DFT results

Compound & Space group & System & Functional & Remark & Calculated band gap [eV] & measured \\
\hline
Hg$_{4}$Zn$_{4}$S$_{7}$Se & P3m1, #156 & [0001] axis strained by -4.5%, remaining dimensions unchanged & PW91 & - & 0.3 & - \\
La3AgSiS7 & P63 & -0.75% uniaxial strain along [0001] & HSE & - & 2.8 & - \\
Rb$_{5}$PF$_{2}$ & P4/mmm, #123 & with the lattice vectors of Rb$_{5}$PH$_{2}$ & PBE+D3 & - & 0.0 & - \\
GeSnSTe & P4/mmm, #123 & under 2 GPa & SCAN & - & 0.0 & - \\
Ba5SnO6 & - & sheet, on the lattice of Pb5SnO6 & GGA-PBE & - & 0.2 & - \\
Ge$_{4}$S$_{7}$Se & P3m1, #156 & - & r2SCAN+D3(BJ) & - & 0.0 & - \\
HgZnSeTe & P3m1, #156 & with the lattice vectors of CdZnSeTe & mBJ & - & 0.6 & - \\
LaCd$_{2}$ intermetallic & P6/mmm, #191 & - & LDA & - & 0.0 & - \\
SnGeSeTe & Amm2, #38 & (001) plane strained biaxially by -0.75% & GGA-PBE & doubtful: the gap is so narrow that the bands may be crossed or inverted & 0.1 & - \\
CuAlC$_{2}$O$_{6}$ & R$\bar{3}$, #148 & (0001) plane strained biaxially by +0.75% & HSE03 & - & 3.2 & - \\
potassium chromium selenide KCrSe$_{2}$ & R$\bar{3}$m, #166 & - & r²SCAN & - & 1.2 & - \\
Mo$_{2}$Se$_{3}$Te & P3m1, #156 & (0001) plane strained biaxially by -0.8% & LDA & - & 0.7 & Mo2Se3Te (alloy, P63/mmc): optical gap = 1.42 eV (1 layer, photoluminescence peak) \\
NaGaSeTe & P-6m2 & on the lattice of InGaSeTe & PBE+D3(BJ) & - & 0.0 & - \\
Cd$_{2}$PbGeO$_{6}$ & R3, #146 & - & HSE & - & 1.3 & - \\
corundum-type Rh$_{2}$O$_{3}$ & - & (0001) plane strained biaxially by +1% & GGA-PBE & - & 0.5 & unstrained Rh2O3 (I, R-3c): band gap = 1.4 eV \\
hafnium zirconium titanium nitride Hf$_{3}$ZrTiN$_{5}$ & Imm2, #44 & (001) plane strained biaxially by +0.75% & r²SCAN & - & 0.0 & - \\